{"compound": "cubic Cs2LiYF6", "space_group": "Fm-3m", "method": "r2SCAN", "remark": "without LO-TO splitting", "highest phonon wavenumber at q = 0 (without LO–TO splitting) [cm^-1]": 447}
{"compound": "rhombohedral NaAlTe2", "space_group": "R-3m", "method": "r2SCAN+rVV10", "formation energy [eV per atom]": -0.74}
{"compound": "tetragonal TaSiS", "space_group": "P4/nmm", "method": "r2SCAN", "average volume per atom [Å^3/atom]": 15.6}
{"compound": "hexagonal Tl2TeO3", "space_group": "P63", "method": "a calculation of effective masses (r2SCAN on HSE06's structure, without spin-orbit coupling)", "averaged hole mass from the r2SCAN meta-GGA [m0]": 0.82, "conduction-band density of states effective mass [m0]": 1.78, "effective electron mass mn* in the direction of lowest mass [m0]": 0.88, "electron effective mass in the heaviest direction [m0]": 0.89, "energy separation to the next conduction band at the CBM [eV]": 0.58, "m*_DOS,h [m0]": 0.83}
{"compound": "BaNb2O6", "space_group": "R3m", "method": "r2SCAN, for one domain at 0 K", "magnitude of d33 along [001] [pC/N]": 24.5}
{"compound": "Sm3CuSnS7", "space_group": "P63", "method": "r2SCAN", "electronic contribution to the dielectric constant": 7.08, "wavenumber of the lowest optical phonon at the Γ point [cm^-1]": 40, "ω_max(Γ) with LO–TO splitting [cm^-1]": 394, "average frequency ω_avg of the polar lattice vibrations [cm^-1]": 151}
{"compound": "NaSbSe2", "space_group": "C2/c", "method": "r2SCAN", "average volume per atom [Å^3/atom]": 27.4}
{"compound": "monoclinic InSn2SbO8", "space_group": "C2/m", "method": "r2SCAN", "formation energy [eV per atom]": -1.79}
{"compound": "wakefieldite (YVO4)", "method": "r2SCAN", "average volume per atom [Å^3/atom]": 13.3, "experiment": "volume = 13.28 Å³/atom (diffraction)"}
{"compound": "Ge2P2S6", "space_group": "P21/c", "system": "start: r²SCAN", "method": "G0W0@r2SCAN", "G0W0-corrected r2SCAN minimum direct band gap [eV]": 3.44, "Eg,dir − Eg (G0W0 on r2SCAN) [eV]": 0.21}
{"compound": "AlB2-type ScB2", "space_group": "P6/mmm", "method": "linear response in r2SCAN", "electron-phonon coupling constant": 0.32}
{"compound": "tetragonal LiCd2Bi", "space_group": "P4/mmm", "method": "r2SCAN", "r2SCAN resistivity of a square wire of width 8 nm at 300 K [micro-ohm cm]": 21.5}
{"compound": "monoclinic Al(NH3)2I3", "space_group": "C2/m", "method": "HSE06+D3", "net magnetization [Bohr magnetons per atom]": 0.00}
{"compound": "rhombohedral LiBaCoH6", "space_group": "R3m", "method": "r2SCAN", "net magnetization [Bohr magnetons per atom]": 0.00}
{"compound": "tetragonal CsPb2Ta3O10", "space_group": "P4/mmm", "method": "r2SCAN", "remark": "or more", "electron effective mass in the heaviest direction [m0]": 50, "highest hole effective mass in any crystal direction [m0]": 50}
{"compound": "orthorhombic Lu2Ir2Al", "space_group": "Immm", "method": "r2SCAN+rVV10", "ρ_calc [g cm⁻³]": 13.35, "ΔE vs. competing phases [meV per atom]": -4, "cohesive energy Ec [eV per atom]": 6.65, "D(EF) [per eV per atom]": 0.38}